Calculated properties

## V3O5 in P2/c, (010) surface
r2SCAN results
surface energy: 1.38 J/m2

## antiperovskite Ca3TlN
r2SCAN results
formation energy: -0.76 eV/atom

## Zr7Ir3 in #186, (0001) slab
r2SCAN results
surface energy: 1.82 J/m2

## FeCrO3 in #161
r2SCAN results
formation energy: -2.05 eV/atom

## Mg2TeO5 in C2/c
a fit to the RPA's screening (on r2SCAN's bands) results
inverse range of the screening: 1.42 Å⁻¹

## ScAl2F9 in #164, (11-20) slab
r2SCAN results
surface energy: 0.91 J/m2

## MnGa2 in #123, (101) slab
r2SCAN results
surface energy: 1.05 J/m2

## CaF2-type PtGa2
r2SCAN results
density: 10.63 g/cm³
energy above competing phases: -44 meV/atom
cohesive energy: 4.42 eV/atom
states at Fermi level: 0.36 per eV per atom

## Co2TiGe in Fm-3m
r2SCAN results
calculated band gap: 0.00 eV

## inverse Heusler Fe2CoSi
PBEsol results
shear modulus: 104 GPa
Young's modulus: 274 GPa

## 2H-WTe2
HSE06 results
calculated least direct gap: 1.36 eV

## KAu4Sn6 in #70
r2SCAN results
volume: 24.7 Å³/atom
experiment: volume 23.98 Å³/atom (293 K, diffraction)

## Fe3Ge in #221
r2SCAN results
bulk modulus: 170 GPa

## TiWP2 in #164
r2SCAN results
net magnetic moment: 0.00 μB/atom

## K3AlF6 in Fm-3m
r2SCAN results
shear modulus: 14 GPa
Young's modulus: 38 GPa

## MnFe4 in #69, (010) slab
r2SCAN results
surface energy: 2.06 J/m2